First-principles data

Crystal & Space group & Case & Theory & Calculated band gap E_g [eV] & measured \\
\hline
HgCdSeTe & R3m & - & HSE06 & 0.30 & - \\
Hf2SeSTe2 & - & sheet & PBE & 0.00 & - \\
ordered In₀.₈Al₀.₂P₀.₂As₀.₈ & Imm2 & - & r²SCAN & 0.57 & - \\
ordered InP₀.₆As₀.₄ & I-4m2 & - & PBEsol & 0.15 & InP0.6As0.4 (alloy, F-43m): band gap 0.93 eV (film, 4 K, photoluminescence) \\
1T-HfS₂ & P-3m1 & ultrathin sheet, 5 layers & PBE+D3(BJ) & 1.01 & bulk HfS2 (1T, CdI2-type, P-3m1): band gap 1.99 eV (300 K, optical absorption) \\
Li3Ga2AlS3O3 & P1 & - & PBE0@PBE & 4.25 & - \\
(11-20)-oriented InKS₂ surface & R-3m & 3.9 Å film & PBE0@PBE & 4.31 & - \\
(10-10)-oriented MoP surface & P6₃/mmc & 14.0 Å film & r²SCAN & 0.00 & bulk MoP (P-6m2): band gap 0 eV (a metal, no gap) \\